1. antifluorite Na₂Se: revPBE volume 28.0 A^3/atom [experiment: volume 26.31 Å³/atom (diffraction)]
2. PbTaSe₂ in P-6m2, no. 187: revTPSS volume 24.0 A^3/atom [experiment: volume 23.96 Å³/atom (diffraction)]
3. Ca4PrO(BO3)3 in Cm: PBE0 volume 12.9 A^3/atom [experiment: volume 13.05 Å³/atom (296 K, diffraction)]
4. B2 PdAl in Pm-3m, no. 221: revTPSS volume 14.1 A^3/atom
5. Ba2YGaTe5 in Cmc21: vdW-DF3-opt2 volume 34.9 A^3/atom [experiment: volume 34.73 Å³/atom (153 K, diffraction)]
6. NaCl-type TbN: r2SCAN meta-GGA volume 14.9 A^3/atom [experiment: volume 15.01 Å³/atom (diffraction)]
7. α-ThC₂: vdW-DF-cx volume 15.2 A^3/atom [experiment: volume 14.69 Å³/atom (diffraction)]
8. layered perovskite Sr₂RuO₄: RPBE volume 14.3 A^3/atom [experiment: volume 13.56 Å³/atom (diffraction)]
9. La₄Ni₃O₁₀ in Cmce, no. 64: HSE06+D3 volume 11.8 A^3/atom [experiment: volume 12.16 Å³/atom (diffraction)]
10. lacunar spinel GaMo₄S₈ in F-43m, no. 216: HSE06+D3 volume 17.0 A^3/atom [experiment: volume 17.77 Å³/atom (diffraction)]
11. Fe2MnGa in Fm-3m: DFT (PBE) volume 11.5 A^3/atom
12. monoclinic ZrO₂: r2SCAN, at 300 K with vibrations volume 11.9 A^3/atom [experiment: volume 11.70 Å³/atom (diffraction)]
13. CsOH in Cmc2₁, no. 36: revPBE+D3 volume 19.7 A^3/atom
14. MgAl₂O₄ spinel: HSE06+D3 volume 9.2 A^3/atom [experiment: volume 9.87 Å³/atom (diffraction)]
15. Ta₅Ge₃ in I4/mcm, no. 140: r2SCAN0 volume 16.3 A^3/atom
16. Ba₂GdInTe₅ in Cmc2₁, no. 36: rev-vdW-DF2 volume 36.2 A^3/atom [experiment: volume 35.32 Å³/atom (153 K, diffraction)]